Simulation summary

Compound, Symmetry, Case, experiment, Theory, Cell volume per atom [Å³/atom]
Al5N2As3, R3m, -, -, DFT-r2SCAN, 17
monoclinic ordered Si0.5Ge2.5N4, Cc, -, -, DFT-r2SCAN, 12
tetragonal ordered Rb0.5K0.5NaSe, P4mm, -, -, DFT-r2SCAN, 30
Hg3SSe2, Cmc21, -, -, PET-MAD-S 1.6 (machine-learned potential), 29
monoclinic LuInF4, C2/c, -, -, PET-MAD-S 1.6 (machine-learned potential), 18
Sn6SiO8, F-43m, -, Sn6SiO8 (P63mc): volume = 18.77 Å³/atom (diffraction), DFT-HSE06, 19
ZrN, P-62m, +1.2% biaxial strain in the (0001) plane, unstrained ZrN (Fm-3m): volume = 11.99 Å³/atom (diffraction), r2SCAN-L, 13
orthorhombic HfNbC2, Pmmn, -, -, r2SCAN+SOC, 12
trigonal LaAgCdSb2, P3m1, -, -, DFT-r2SCAN, 29
rhombohedral ordered Cd0.6Hg0.4S, R3m, -, -, PET-MAD-S 1.6 (machine-learned potential), 26
rhombohedral ordered HgSe0.8Te0.2, R3m, uniaxial [0001] strain of +2.4%, -, DFT-PBEsol, 30
tetragonal HfOS, P4/nmm, -, -, DFT-r2SCAN, 13